DFT results

GdYO₂ (space group R3m, #160) ((0001) plane strained biaxially by +2%, remaining dimensions unchanged) was studied in GGA-PBE, where its net magnetic moment equals 2.12 μB/atom.
B2 CoFe was studied in GGA-PBE (remark: doubtful: it includes the strain energy of another functional's geometry), where its formation energy equals -0.05 eV/atom.
Within PET-MAD-S 1.6 (machine-learned potential), cubic PbZrO₃ (space group Pm-3m, #221) is found to have a lowest optical phonon at the zone centre (negative if imaginary) of -145.5 cm⁻¹.
Within PBE+D3(BJ), rock-salt CsH is found to have a volume of 31.6 Å³/atom. Experimentally, CsH (Fm-3m) has a volume of 32.40 Å³/atom (diffraction).
ordered Ga₀.₅Al₁.₅O₃ (space group Cm, #8) was studied in r2SCAN+D4 (remark: doubtful: it includes the strain energy of another functional's geometry), where its formation energy equals -3.07 eV/atom.
Within GGA-PBEsol, ordered Sc₀.₂₅Ga₀.₂₅Al₀.₅N (space group P3m1, #156) (biaxially strained by -1.5% in the (0001) plane) is found to have a lattice constant a of 3.166 Å, a lattice constant c of 10.48 Å, a density of 4.100 g/cm³, a mean distance to the nearest neighbour of 1.917 Å, a shortest distance from Ga to its first shell of neighbours of 1.938 Å and a longest distance from Ga to its first shell of neighbours of 1.965 Å.
Ti₂HfCN₂ (space group I4/mmm, #139) was studied in DFT-LDA, where its density of states within about 0.2 eV of the Fermi level equals 0.381 states/eV per atom.
Within GGA-PBEsol, AgCo (space group P-6m2) is found to have a longitudinal speed of sound in a polycrystal of 4.768 km/s, a transverse speed of sound in a polycrystal of 2.319 km/s and an elastic Debye temperature of 323.7 K.
Pb₆C₅Ge (space group R3, #146) was studied in r2SCAN+rVV10 (remark: doubtful: it includes the strain energy of another functional's geometry), where its formation energy equals 1.31 eV/atom.
Within WC, ordered CsCl₀.₅Br₀.₅ (space group R-3m, #166) is found to have a mean electron effective mass of 0.39 m_e.
Within LAK, Al₄ZrC₄ (space group P-3m1, #164) (under 16 GPa) is found to have a density of states within about 0.4 eV of the Fermi level of 0.100 states/eV per atom.
Within GGA-PBEsol, Ni₃Cu₅ (space group P2/m, #10) (biaxially strained by +1.5% in the (010) plane) is found to have a theoretical band gap of 0.00 eV.
Within GGA-PBEsol, TaNb3P4 (space group C2) (+1.5% biaxial strain in the (001) plane) is found to have a lowest optical phonon at the zone centre (negative if imaginary) of 138.4 cm⁻¹.
Within RPBE, NiCu (space group Fdd2) is found to have a volume of 11.8 Å³/atom.
4H-ZnS was studied in GGA-PBE, where its formation energy equals -0.82 eV/atom. Measurements on ZnS (F-43m) find a formation enthalpy of -1.0674 eV/atom (298 K, more stable of two crystalline forms).
Within GGA-PBEsol, ScAl₃O₆ (space group R3, #146) (biaxially strained by -1% in the (0001) plane) is found to have a volume of 9.1 Å³/atom.
Within GGA-PBE, ZnIn₆SnN₈ (space group P3m1, #156) is found to have a volume of 15.4 Å³/atom.
ZrVMn (space group Imma, #74) was studied in GGA-PBE, where its formation energy equals -0.20 eV/atom.
Within PET-OMat-S (machine-learned potential), ordered Sn₀.₁₂₅Si₀.₈₇₅ (space group P-43m, #215) (ε_[110] = +1.5%, uniaxial) (remark: without LO-TO splitting) is found to have a highest zone-center phonon frequency of 473 cm-1.
Within r²SCAN, ZnBi₂SiO₆ (space group R3, #146) is found to have a theoretical smallest direct gap of 3.529 eV.
In2GaAl3P2N4 (space group P1) (+1.2% biaxial strain in the (001) plane) was studied in HSE06@PBE, where its theoretical smallest direct gap equals 2.186 eV.
wurtzite CdS (space group P6₃mc, #186) was studied in PET-MAD-S 1.6 (machine-learned potential), where its shear modulus (Hill average) equals 14.89 GPa, its Young's modulus (Hill average) equals 41.32 GPa, its elastic constant C11 equals 83.55 GPa, its elastic constant C12 equals 54.67 GPa, its elastic constant C13 equals 46.12 GPa and its elastic constant C33 equals 90.25 GPa. Measurements on it find a shear modulus of 15 GPa (hexagonal, 293 K, polycrystal average from single-crystal data), a Young's modulus of 42 GPa (hexagonal, 293 K, polycrystal average from single-crystal data), a C11 of 84.31 GPa (hexagonal, single crystal, 298 K), a C12 of 54 GPa (greenockite, single crystal, 298 K), a C13 of 51 GPa and a C33 of 94.8 GPa (greenockite, single crystal, 298 K, constant electric field).
Within PET-MAD-S 1.6 (machine-learned potential), W₂SO₉ (space group P4/mmm, #123) is found to have a volume of 12.4 Å³/atom.
ordered PbS₀.₅Se₀.₂₅Te₀.₂₅ (space group Pm, #6) ((100) plane strained biaxially by +2.25%, remaining dimensions unchanged) was studied in rev-vdW-DF2, where its hole mass (harmonic mean over directions) equals 0.414 m_e, its energy relative to the unstrained cell equals 7.529 meV/atom and its mean in-plane stress, positive in tension equals 1.729 GPa.
Pb₂HfSnO₆ (space group Pmm2, #25) (constrained to the Pb₂TiSnO₆ lattice) was studied in GGA-PBEsol, where its theoretical band gap equals 2.38 eV.
ordered In₀.₅Al₀.₅Bi (space group R-3m, #166) was studied in GGA-PBE, where its density equals 7.951 g/cm³, its mean distance to the nearest neighbour equals 3.020 Å, its lattice constant a equals 4.265 Å, its lattice constant c equals 22.26 Å and its mean distance from the Bi site to its 6 nearest neighbours equals 3.089 Å.
WCo₂ (space group Fd-3m, #227) was studied in PET-OMat-S (machine-learned potential), where its shear modulus (Hill average) equals 119.7 GPa, its Young's modulus (Hill average) equals 306.5 GPa, its elastic constant C11 equals 380.0 GPa, its elastic constant C12 equals 158.4 GPa, its elastic constant C44 equals 126.0 GPa and its Poisson's ratio (Hill average) equals 0.280.
Within MACE-MPA-0 (machine-learned potential), Pb2SeTe (space group Pmc21) is found to have a volume of 33.7 Å³/atom.
VTaO4 (space group I-4m2) (-1% biaxial strain in the (110) plane) was studied in LAK, where its density of states within about 0.2 eV of the Fermi level equals 0.058 states/eV per atom, its spin polarisation near the Fermi level equals 99.73 %, its largest spin moment on one atom equals 1.881 μB, its energy relative to the unstrained cell equals 2.144 meV/atom and its mean in-plane stress, positive in tension equals -2.530 GPa.
Within CHGNet 0.3.0 (machine-learned potential), ordered Hf₀.₅Ti₀.₅GeSi (space group F222, #22) (biaxially strained by +1.6% in the (010) plane) is found to have an energy relative to the unstrained cell of 3.382 meV/atom and a mean in-plane stress, positive in tension of 2.069 GPa.
corundum-type In2O3 (space group R-3c) (-2.4% biaxial strain in the (0001) plane) was studied in PET-MAD-S 1.6 (machine-learned potential), where its energy relative to the unstrained cell equals 15.81 meV/atom and its mean in-plane stress, positive in tension equals -8.364 GPa.
Within DFT-LDA, GeBi₂Se₂Te₂ (space group Imm2, #44) is found to have a formation energy of -0.12 eV/atom.